Within PBE+D3(BJ), a (010) slab of monoclinic gallium(III) selenide (5.8-Å-thick slab) is found to have a conduction band minimum below the vacuum level of 3.92 eV.
A neutral O vacancy in α-cristobalite SiO2 (P43212) (24-atom cell) was studied in PBEsol, where its average displacement of first-nearest-neighbor atoms away from the defect site equals -0.299 Å and its largest displacement magnitude among host-lattice atoms equals 0.830 Å.
Within SevenNet-0+D3(BJ) (machine-learned potential), rock-salt cesium hydride (No. 225) is found to have a volume of 31.1 Å^3/atom. In experiments on it, the volume is 32.40 Å³/atom (diffraction).
A (001) slab of MoWC (No. 18) (18.1-Å-thick slab) was studied in PBEsol, where its WF equals 4.42 eV.